compound, symmetry, system, method, result, expt.
InGaS2, -, sheet, GGA-PBEsol, effective mass of electrons 0.21 m0, -
AlBP2, P-3m1, at 1 GPa, DFT-LDA, density of states within about 0.2 eV of the Fermi energy 0.294 states/eV per atom, -
Pb5STe4, I4/mmm, -, PET-OMat-S (machine-learned potential), ΔHf -0.41 eV per atom, -
vanadyl molybdate, "P4/n, #85", biaxially strained by +1.2% in the (001) plane, r²SCAN, largest atomic spin magnetic moment 0.938 Bohr magnetons, "unstrained VMoO5 (P4/n): ordered moment 0.41 μB (for V, 2 K, neutron powder diffraction)"